Q: What does WC give for Cu?
A: The density of states within about 0.2 eV of the Fermi energy is 0.287 states/eV per atom, the mean Fermi velocity ⟨v$_F$⟩ is 11.29 10⁵ m/s, the elastic modulus C$_{11}$ is 209.8 GPa, the elastic modulus C$_{12}$ is 164.0 GPa and the elastic modulus C$_{44}$ is 106.5 GPa.
In the lab, Cu (Fm-3m) shows a C11 of 168.4 GPa (single crystal, 300 K), a C12 of 121 GPa (fcc, single crystal, 298 K) and a C44 of 75.4 GPa (single crystal, 298 K, adiabatic).